Simulation summary

Calculations on the (110) surface of VRh (P4/mmm) (9.5 Å film) with r2SCAN+rVV10 yield a workfunction of 4.64 eV.

With PBEsol+D3(BJ), we obtain for magnesium incorporated on the sodium sublattice (site 2 of 2) in SnCaNa2Br6 (R3) (1 out of 6) a calculated largest Eg near the Fermi energy of 2.077 eV and a calculated energy separation between the highest filled and lowest empty states of 0.763 eV.

Calculations on Sc2AlIn3Te8 (C2/m) with PET-MAD-S 1.6 (machine-learned potential) yield a volume of 32.7 Å³/atom.

Calculations on a Sr2O5I(1 0 0) slab (C2) (13.6 Å thick film) with GGA-PBEsol yield a specific surface energy of 0.93 J/m².

With r²SCAN, we obtain for GaAuCa (C2/m) a volume of 21.5 Å³/atom. In experiments on GaAuCa (Pnma), the volume is 21.31 Å³/atom (diffraction).

Calculations on a 2D form of Sn2SSe3 (Cm) (2 layers thick) with r2SCAN+D3(BJ) yield a cleaving energy of 0.31 J/m².

With HSE, we obtain for Ca2NiN2 (I4/mmm) a calculated largest Eg near the Fermi energy of 2.463 eV, a calculated energy separation between the highest filled and lowest empty states of 2.463 eV and a maximum local spin moment of 1.320 μ_B.

With MACE-MPA-0 (machine-learned potential), we obtain for Al8GaIn3Y4 (I4/mmm) an E_f of -0.40 eV atom⁻¹.

With HSE, we obtain for a BiCuBaTe3(0 1 0) slab (P2_1/m) (13.2 Å thick film) a specific surface energy of 0.34 J/m².

With EV93, we obtain for VNiO4 (C2/c) a magnetization M of 0.17 Bohr magnetons per atom.

With PBEsol+DMFT, we obtain for a Ru2Cr(10-10) slab (P6_3/mmc) (10.7 Å thick film) a max. long-lived d moment (PM state) of 2.824 μ_B and an instantaneous d-shell moment (maximum over sites) of 3.325 μ_B.

Calculations on nickel incorporated on the iron sublattice in AlCo2FeC (P2/m) (1 out of 6) with GGA-PBEsol yield a mean density of states in a window of roughly ±0.4 eV centred on EF of 0.786 states/eV per atom, a spin polarisation of the electronic states near the Fermi level of -10.42 %, a net spin magnetic moment per cell of 3.715 μ_B and a maximum local spin moment of 0.503 μ_B.